First-principles data

Crystal & Symmetry & Case & lab value & Functional & Remark & Volume [A^3/atom] \\
\hline
ordered In0.5Ga0.5N & R3m, No. 160 & - & - & DFT-r2SCAN & - & 13.5 \\
PbAlGeH & P3m1 & - & - & DFT-PBE & - & 19.5 \\
Ta2W & Fmmm & +1.5% uniaxial strain along [100] & - & DFT-PBEsol & - & 17.0 \\
cubic potassium niobate & - & - & KNbO3 (P4mm): volume 12.98 Å³/atom (diffraction) & SCAN & - & 12.6 \\
ordered HfSn0.5Si0.25Ge0.25O4 & P-4m2, No. 115 & - & - & DFT-PBEsol & - & 12.0 \\
MnPd & C2/m, No. 12 & - & MnPd (P4/mmm): volume 14.84 Å³/atom (diffraction) & DFT-PBEsol & - & 14.0 \\
B4Cr3Ga & Pmmm, No. 47 & under biaxial strain of +2.4% in the (001) plane & - & PBE+rVV10L & - & 9.0 \\
wurtzite aluminum phosphide & P63mc, No. 186 & - & - & DFT-PBEsol & - & 20.4 \\
Ti2PtNiSi4 & Pm & -0.8% biaxial strain in the (001) plane & - & DFT-PBE & - & 14.8 \\
Al2CS & R-3m, No. 166 & - & - & DFT-PBEsol & - & 12.0 \\
rhombohedral BiAlO3 & R3c & - & - & vdW-DF-C09 & - & 11.0 \\
pyrochlore lanthanum dititanate & Fd-3m, No. 227 & +1.5% uniaxial deformation along [110] & unstrained La2Ti2O7 (P21): volume 12.65 Å³/atom (diffraction) & DFT-PBEsol & - & 12.7 \\
AuSbF4 & Cmmm & - & - & PET-MAD-S 1.6+D3(BJ) (machine-learned potential) & - & 18.0 \\
Co6Ni3TiV2 & R-3m, No. 166 & - & - & DFT-PBE & - & 11.2 \\
CMoSZr & P-6m2, No. 187 & - & - & PET-MAD-S 1.6 (machine-learned potential) & - & 14.3 \\
silica & C2221, No. 20 & under biaxial strain of +1% in the (001) plane & unstrained SiO2 (C2221): volume 15.08 Å³/atom (diffraction) & CHGNet 0.3.0 (machine-learned potential) & - & 16.3 \\
MoN3W2 & P-6m2, No. 187 & under biaxial strain of -1% in the (0001) plane & - & DFT-PBEsol & - & 9.9 \\
RbNaCuBr4 & I-4m2 & - & - & DFT-r2SCAN & - & 36.5 \\
ordered Sn0.375Si0.625 & Cmm2, No. 35 & - & - & DFT-PBEsol & - & 24.9 \\
Cu6InSn & P4/mmm, No. 123 & under biaxial strain of +1% in the (001) plane & - & PET-OMAD-S (machine-learned potential) & - & 13.8 \\
ordered In0.5Sc0.5N & P3m1, No. 156 & - & - & DFT-PBEsol & - & 14.8 \\
C3Ge4Si & P3m1, No. 156 & - & - & DFT-PBE & - & 15.8 \\
Pb3CdTe4 & I4/mmm & - & - & DFT (LDA) & - & 30.7 \\
vanadium monoselenide & P63/mmc, No. 194 & - & volume 16.59 Å³/atom (diffraction) & DFT-PBE & not the ground state; doubtful & 17.8 \\